r2SCAN+U predicts that FeCrO3 [R3c] has a largest atomic moment of 3.89 μB, a magnetisation of 0.00 T and a lead of parallel spins over the best other order of -140 meV per magnetic atom.
revTPSS gives CrFeAl4 [Cmmm] (remark: the magnetic order is undecided) a largest atomic moment of 1.78 μB, a magnetisation of 0.29 T and a size of the spin polarisation at Fermi level of 100 %.
r2SCAN+U predicts that Ni4V2O9 [P-3c1] has a largest atomic moment of 1.66 μB, a magnetisation of 0.00 T and a lead of parallel spins over the best other order of -9 meV per magnetic atom.
r2SCAN gives Ta5Fe6GeSb4 [P1] a largest atomic moment of 2.35 μB, a magnetisation of 0.00 T and a lead of parallel spins over the best other order of -7 meV per magnetic atom.
r2SCAN+U gives MnRhO4 [P2_1/c] (remark: the magnetic order is undecided) a largest atomic moment of 2.61 μB, a magnetisation of 0.39 T, a size of the spin polarisation at Fermi level of 99 % and a lead of parallel spins over the best other order of 4 meV per magnetic atom.
r2SCAN+U gives NiTa2O6 [P321] a largest atomic moment of 1.71 μB, a magnetisation of 0.00 T and a lead of parallel spins over the best other order of -4 meV per magnetic atom. When NiTa2O6 (tri-rutile, P42/mnm) is measured, the ordered moment is 1.93 μB (for Ni, 2 K, neutron powder diffraction).
r2SCAN predicts that 2H-BaCoO3 [P6_3/mmc] (remark: the magnetic order is undecided) has a largest atomic moment of 0.77 μB, a magnetisation of 0.18 T and a lead of parallel spins over the best other order of 2 meV per magnetic atom. As measured, BaCoO3 (P63/mmc) has an ordered moment of 0.53 μB (hexagonal, chains of face-sharing CoO6 octahedra, for Co, neutron powder diffraction).
r2SCAN+U predicts that iseite (Mn2Mo3O8) has a largest atomic moment of 4.17 μB, a magnetisation of 0.00 T and a lead of parallel spins over the best other order of -12 meV per magnetic atom. Measurements on Mn2Mo3O8 (P63mc) find an ordered moment of 4.2 μB (for Mn, 2 K, neutron powder diffraction).
r2SCAN predicts that MnCd2In4Pb2 [P-1] has a largest atomic moment of 4.16 μB, a magnetisation of 0.00 T, a size of the spin polarisation at Fermi level of 0.00 % and a lead of parallel spins over the best other order of -13 meV per magnetic atom.
r2SCAN gives Sc2Tc3Ni [P63/mmc] a largest atomic moment of 0.21 μB, a magnetisation of 0.06 T, a size of the spin polarisation at Fermi level of 3 % and a lead of parallel spins over the best other order of 5 meV per magnetic atom.
r2SCAN+U gives Mg7NiO8 [P4/nmm] a largest atomic moment of 1.67 μB, a magnetisation of 0.00 T and a lead of parallel spins over the best other order of -76 meV per magnetic atom.
r2SCAN predicts that Co3RuB5 [I4_1/amd] (remark: the magnetic order is undecided) has a largest atomic moment of 0.43 μB, a magnetisation of 0.00 T, a size of the spin polarisation at Fermi level of 0.00 % and a lead of parallel spins over the best other order of -3 meV per magnetic atom.